First-principles data

r2SCAN+rVV10 run on SrPbO2 [P21/m] finished: mean atomic volume = 19 Å³/atom
r²SCAN run on cubic Al₁₂RhY₄ [Im-3m] finished: mean atomic volume = 19 Å³/atom
r2SCAN+U run on orthorhombic FeMgO₄Rh [Imma] finished: mean atomic volume = 11 Å³/atom
r²SCAN run on trigonal CSi [P-3m1] finished: mean atomic volume = 10 Å³/atom; vs experimental value: CSi (R3m): volume = 10.33 Å³/atom (diffraction)
r2SCAN+rVV10 run on BaTeF6 [P21/c] finished: mean atomic volume = 15 Å³/atom; vs experimental value: BaTeF6 (Fdd2): volume = 16.11 Å³/atom (diffraction)
r²SCAN run on cubic CoPd₃ [Pm-3m] finished: mean atomic volume = 14 Å³/atom
r2SCAN+rVV10 run on orthorhombic AsBiGaKSb₂ [Pnma] finished: mean atomic volume = 31 Å³/atom
r²SCAN run on triclinic Bi₂O₇Si₂ [P-1] finished: mean atomic volume = 13 Å³/atom